PBEsol run on SrCaSb4 (P-1, triclinic) finished: mean interatomic distance between calcium and its 10 nearest neighbouring atoms = 3.386 Å
r2SCAN+D3(BJ) run on Mo2SeTe3 (Pm, monoclinic), +1.5% uniaxial deformation along [100] finished: electronic density of states near the Fermi level (within about 0.2 eV) = 0.290 states/eV per atom, E(ε) − E(0) = 2.196 meV atom⁻¹, uniaxial stress σ (positive in tension) = 1.715 GPa
r2SCAN run on Ta2Ge3 (I4/mmm) finished: crystallographic density Dx = 11.79 g/cc, average distance from each atom to its closest neighbor = 2.763 Å, a = 3.376 Å, cell length c = 14.33 Å, average Ta-site bond length (14 nearest neighbors) = 2.964 Å
EAM (force field) run on Zr6AuAg (Pm-3, cubic) finished: softest optical mode frequency at q = 0 (negative if unstable) = 49.86 1/cm
PET-MAD-S 1.6 (machine-learned potential) run on rock-salt BaO (Fm-3m) finished: orientation-averaged phonon thermal conductivity at room temperature = 3.324 W/mK, direction-averaged lattice contribution to the thermal conductivity at room temperature with every element isotopically pure = 3.328 W/mK [experimental value: thermal conductivity = 3 W/(m K) (300 K, experimental value quoted from Landolt-Börnstein)]
DD-RSH-CAM run on Cs4TlI4Cl (I4, tetragonal), -1.6% uniaxial deformation along [100] finished: theoretical Eg = 6.1 eV
HSE03 run on Ca2FeO2F2 (I4/mmm, tetragonal) finished: softest optical mode frequency at q = 0 (negative if unstable) = 115.5 1/cm
r2SCAN+SOC run on Hf3V3C2N4 (P3m1, trigonal) finished: theoretical Eg = 0.0 eV
r2SCAN run on La2CuO2 (I4/mmm, tetragonal), fixed La2ZnO2 cell finished: average distance from each atom to its closest neighbor = 2.623 Å, average Cu-site bond length (22 nearest neighbors) = 3.830 Å
HSE06 run on K6B2Sb2AsP (P1) finished: theoretical Eg = 2.0 eV
PET-MAD-S 1.6 (machine-learned potential) run on BSi2P (I-42d), at 6 GPa finished: average volume per atom = 14 Å³ per atom
AM05 run on CaZnW2O8 (I-4) (remark: doubtful: it includes the strain energy of another functional's geometry) finished: alloy formation enthalpy from the I41/a parent compounds CaWO4 and ZnWO4 = 31.35 meV atom⁻¹
HSE06 run on InGaAlP3 (P63mc, hexagonal) finished: theoretical minimum vertical band gap = 1.890 eV
PBEsol run on Al2PAs (P3m1, trigonal) (remark: without LO-TO splitting) finished: maximum zone-center phonon frequency (no LO-TO splitting) = 413 1/cm
PBEsol run on NaAgGa2Te4 (I-4, tetragonal), (001) biaxial strain, ε = -1.5% finished: average volume per atom = 31 Å³ per atom
r2SCAN run on K2NbF4 (I4/mmm, tetragonal) (remark: without LO-TO splitting) finished: maximum zone-center phonon frequency (no LO-TO splitting) = 524 1/cm